We ran r2SCAN0 on Rb4Ge(P2Se6)2 [Pca21] and found that its computed bandgap energy is 3.37 eV. Experiment gives Rb4Ge(P2Se6)2 (orthorhombic) a band gap of 2.0 eV.

We ran HISS on tritantalum pentanitride [Cmcm] (structure from r2SCAN relaxation) and found that its computed bandgap energy is 2.86 eV.

When NaCeP2Se6 [P21/c] (based on the r²SCAN-rVV10 crystal structure) is calculated with HISS, the computed bandgap energy is 3.32 eV.

When MgTe2O5 [Pbcn] is calculated with r2SCAN0, the computed bandgap energy is 4.35 eV.

When skutterudite CeFe4P12 is calculated with HSEsol, the computed bandgap energy is 0.00 eV. Experiment gives it a band gap of 0.15 eV (optical spectroscopy).

We ran HSE06 on CsIO3 [R3m] and found that its computed bandgap energy is 4.56 eV. As measured, it has a band gap of 4.2 eV (powder).

When pyrite-type ruthenium(IV) sulfide (structure from r2SCAN relaxation) is calculated with PBEsol with ACBN0's U's, the computed bandgap energy is 1.17 eV. As measured, RuS2 (Pa-3) has a band gap of 1.3 eV (pyrite, indirect, approximate, optical absorption).

When silver gallium ditelluride [I-42d] is calculated with r2SCAN0, the computed bandgap energy is 2.14 eV. Measurements on it find a band gap of 1.32 eV (chalcopyrite, 300 K).

When BaIn2O4 [P21/c] (structure from r2SCAN relaxation) is calculated with r2SCAN0, the computed bandgap energy is 3.77 eV. When it is measured, the band gap is 2.8 eV (monoclinic, powder, diffuse reflectance).

We ran optB88-vdW on α-divanadium pentoxide and found that its computed bandgap energy is 1.73 eV. In experiments on V2O5 (Pmmn), the band gap is 2.1 eV.

When Pb4V2O4(Se2O5)(SeO3)4 [Fdd2] is calculated with r2SCAN0, the computed bandgap energy is 4.65 eV.

We ran HSE06 on CsPbI2Br [Pnma] and found that its computed bandgap energy is 2.45 eV.

We ran DD-r2SCANH with spin-orbit coupling on potassium lead chloride [P21/c] (based on the r²SCAN-rVV10 crystal structure) (remark: it relaxed far from the starting structure) and found that its computed bandgap energy is 4.95 eV. In the lab, it shows a band gap of 4.79 eV (monoclinic).

When chalcopyrite silver aluminium diselenide (structure from r2SCAN relaxation) is calculated with G0W0 from PBE, the computed bandgap energy is 2.32 eV. Measurements on it find a band gap of 2.55 eV (chalcopyrite).

We ran vdW-DF-cx on stannite Cu2ZnGeSe4 [I-42m] and found that its computed bandgap energy is 0.00 eV. When Cu2ZnGeSe4 (I-4) is measured, the band gap is 1.38 eV (powder, diffuse reflectance).

We ran revPBE+D3 on hexagonal lanthanum sesquioxide [P-3m1] and found that its computed bandgap energy is 3.90 eV. When it is measured, the band gap is 6.0 eV (approximate).

When cubic mercury(II) telluride [F-43m] is calculated with BEEF-vdW, the computed bandgap energy is 0.00 eV. Measurements on it find a band gap of 0.0 eV (300 K).

We ran MS2 on marcasite-type osmium diphosphide [Pnnm] and found that its computed bandgap energy is 0.80 eV. In the lab, it shows an optical gap of 1.2 eV (at 300 K, by optical reflectance, on a polycrystal).

We ran HSEsol on Y2C electride [R-3m] and found that its computed bandgap energy is 0.00 eV. Measurements on it find a band gap of 0 eV (metallic, no gap).

When caesium tin iodide [Pnma] (based on the r²SCAN-rVV10 crystal structure) is calculated with DD-RSH-CAM with spin-orbit coupling (remark: it relaxed far from the starting structure), the computed bandgap energy is 0.97 eV.

When thallium selenide iodide [P4/mnc] (based on the r²SCAN-rVV10 crystal structure) is calculated with B3LYP (remark: it relaxed far from the starting structure), the computed bandgap energy is 2.39 eV. In experiments on Tl6SeI4 (P4/mnc), the band gap is 1.86 eV.

When TlAgTe2 [I-4m2] is calculated with OFR2, the computed bandgap energy is 0.00 eV. Experimentally, TlAgTe2 (phase not stated) has a band gap of 0.6 eV.

When Zn2MoO4(TeO3) [P21] (structure from r2SCAN relaxation) is calculated with r2SCAN0, the computed bandgap energy is 5.80 eV.

We ran TASK on franklinite (zinc iron oxide) (cell and ions relaxed in r2SCAN+U) and found that its computed bandgap energy is 1.69 eV. Experimentally, ZnFe2O4 (Fd-3m) has a band gap of 1.9 eV (approximate value).

When rhombohedral perovskite cesium tribromogermanate (based on the r²SCAN-rVV10 crystal structure) is calculated with DD-RSH-CAM with spin-orbit coupling, the computed bandgap energy is 1.98 eV.

When ZrGeTe4 [Cmc21] is calculated with optB88-vdW, the computed bandgap energy is 0.28 eV. As measured, ZrGeTe4 (Cmc21) has an optical gap of 0.5 eV (roughly, an indirect gap, at room temperature, from a Tauc plot, on bulk flakes).

We ran HSEsol on palladium ditelluride [P-3m1] and found that its computed bandgap energy is 0.00 eV. As measured, it has a band gap of 0 eV (a metal, no gap).

We ran LC-ωPBE on Ce6Si4S17 [P-1] (structure from r2SCAN relaxation) and found that its computed bandgap energy is 8.61 eV. Experiment gives it a band gap of 2.56 eV (triclinic).

We ran HSE06 on dithallium trioxide [Ia-3] (structure from r2SCAN relaxation) and found that its computed bandgap energy is 0.23 eV. In experiments on it, the band gap is 1.4 eV (degenerate n-type).

When palmierite-type barium orthovanadate is calculated with vdW-DF-cx, the computed bandgap energy is 3.75 eV. As measured, Ba3V2O8 (R-3m) has an optical gap of 3.57 eV (powder, diffuse reflectance edge).

We ran HSE06+D3 on KInSe2 [C2/c] (remark: it relaxed far from the starting structure) and found that its computed bandgap energy is 2.53 eV. Experimentally, KInSe2 (C2/c) has a band gap of 2.71 eV (film, UV/visible spectroscopy).

We ran G0W0 from HSE06 on Fe2B2O5 [P-1] (on the r2SCAN+U structure) and found that its computed bandgap energy is 4.56 eV. In experiments on Fe2B2O5 (P-1), the band gap is 3.6 eV (absorption edge from diffuse reflectance).